ferroelectric LiTaO3 (space group R3c, #161) by DFT (PBEsol) => V/N 10.5 Å^3/atom; vs measured: volume = 10.57 Å³/atom (293 K, diffraction)
TaVGe2 (space group R-3m, #166) by TPSS (remark: not the ground state) => magnetic moment 0.28 μB/atom
Cd3HgZn2S6 (space group Cm, #8) by Stillinger-Weber (force field) => G_VRH 32.86 GPa, Hill Young's modulus EH 84.93 GPa, Hill-averaged Poisson ratio 0.292, speed of sound (longitudinal, polycrystalline) 4.660 km/s, vt (polycrystal) 2.524 km/s, θD from the mean sound velocity 294.4 K
CdSnS2 (space group R3m), +0.75% uniaxial strain along [1-100] by PBE+D3(BJ) (remark: doubtful) => ε∞ (isotropic average) 9.246, n_avg (long-wavelength limit, mean over directions) 3.041
LaYAl2O6 (space group P4/mmm, #123), under an applied pressure of 5 GPa by DFT (PBEsol) => V/N 10.1 Å^3/atom
La2ScTiO6 (space group Fm-3m, #225) by MACE-MPA-0 (machine-learned potential) => lowest zone-centre optic mode frequency (negative when imaginary) -202.3 1/cm
ordered AlAs0.4Sb0.6 (space group I-4m2, #119) by SevenNet-l3i5 (machine-learned potential) => formation energy -0.28 eV atom⁻¹
CoNi2Si6 (space group P-3m1), +0.5% biaxial strain in the (0001) plane by PET-OMat-S (machine-learned potential) => V/N 13.1 Å^3/atom
C40 TaGe2, -0.5% uniaxial strain parallel to [0001] by SevenNet-0 (machine-learned potential) => V/N 16.4 Å^3/atom; vs measured: unstrained TaGe2 (P6222): volume = 15.79 Å³/atom (diffraction)
ZrNbCl6 (space group Fm-3m, #225) by DFT (PBEsol) => formation energy -1.39 eV atom⁻¹
rock-salt TiN (space group Fm-3m) by SevenNet-l3i5 (machine-learned potential) => G_VRH 140.2 GPa, Hill Young's modulus EH 362.3 GPa, c11 509.5 GPa, c12 180.5 GPa, c44 126.0 GPa, Hill-averaged Poisson ratio 0.292; vs measured: shear modulus = 173 GPa (Brillouin scattering), Young's modulus = 340 GPa, C11 = 625 GPa (cubic), C12 = 165 GPa (cubic), C44 = 163 GPa (cubic), Poisson's ratio = 0.25
LaPtInSi2 (space group Pmm2), +1% uniaxial strain along [100] by DFT (PBE) => a-axis lattice constant 4.418 Å, lattice parameter b 4.515 Å, unit-cell parameter c 10.36 Å, mass per unit volume 8.118 g/cc, mean nearest-neighbor separation 2.667 Å, shortest Si–X distance (X in the first shell) 2.430 Å